DFT results

Q: What does DFT-LDA give for a sheet of Ge$_2$Sb$_2$S$_5$ [P$\bar{3}$m1, no. 164] (2 layers)?
A: The calculated bandgap is 0.25 eV.

Task: estimate the HSE06 hybrid DFT result for Li$_2$CaTa$_2$O$_7$ [I4/mmm, no. 139].
Answer: calculated bandgap 3.59 eV

Q: What does DFT (PBE) give for ordered Ga$_{0.5}$Al$_{0.5}$As [Pmn2$_1$, no. 31]?
A: The calculated bandgap is 0.94 eV.

Task: estimate the HSE06@PBE result for ordered Mg$_{0.25}$Zn$_{0.75}$O [Amm2, no. 38].
Answer: calculated bandgap 3.11 eV
As measured, Mg0.25Zn0.75O (alloy, P63mc) has a band gap of 3.83 eV (film, optical absorption).

Task: estimate the DFT (PBEsol) result for a sheet of ordered GaSe$_{0.5}$S$_{0.5}$.
Answer: calculated bandgap 2.31 eV

Q: What does DFT (PBEsol) give for BiInS3 [P21/m]?
A: The calculated bandgap is 1.18 eV.
When BiInS3 (Pnma) is measured, the band gap is 1.3 eV (film, 500 nm, optical absorption).

Task: estimate the WC result for 2H-SiC(10$\bar{1}$0) surface (13.4 Å film, hydrogen-capped).
Answer: calculated bandgap 2.51 eV
In experiments on bulk SiC (2H, P63mc), the band gap is 3.2 eV.

Task: estimate the HSE06@PBE result for β-Si3N4 [P63/m].
Answer: calculated bandgap 5.72 eV
In the lab, Si3N4 (amorphous) shows a band gap of 5.0 eV (approximate value).

Task: estimate the DFT-LDA result for K$_2$TiF$_6$ [P$\bar{3}$m1, no. 164].
Answer: calculated bandgap 4.85 eV

Q: What does DFT (PBE) give for L12 Ni3Pd [Pm-3m]?
A: The calculated bandgap is 0.00 eV.

Q: What does DFT-LDA give for zinc-blende Si$_{0.5}$Ge$_{0.5}$(110) surface (9.9 Å film, hydrogen-capped)?
A: The calculated bandgap is 1.12 eV.
In the lab, Si0.5Ge0.5 (alloy, amorphous) shows an optical gap of 1.43 eV (film, hydrogenated a-Si,Ge:H, about 50 at.% Ge, magnetron sputtered, Tauc plot).

Task: estimate the HSE06@PBE result for the (110) surface of MgO [Fm-3m] (8.9 Å film).
Answer: calculated bandgap 3.67 eV
In experiments on bulk MgO (rock-salt, Fm-3m), the band gap is 7.8 eV (approximate).

Task: estimate the r2SCAN+rVV10 result for a sheet of PbSnSe2Te [R3m] (3 layers).
Answer: calculated bandgap 0.00 eV

Task: estimate the HSEsol result for the (11-20) surface of wurtzite InN [P63mc] (3.6 Å film).
Answer: calculated bandgap 1.96 eV
When bulk InN (P63mc) is measured, the band gap is 0.7 eV (300 K, direct).

Q: What does HSE06@PBE give for tetragonal NaNbO$_3$ [P4/mbm, no. 127]?
A: The calculated bandgap is 3.52 eV.
Experimentally, NaNbO3 (perovskite, Pbcm) has a band gap of 3.3 eV.

Task: estimate the DFT (PBEsol) result for ordered AlAs$_{0.25}$Sb$_{0.75}$ [P$\bar{4}$3m, no. 215].
Answer: calculated bandgap 0.75 eV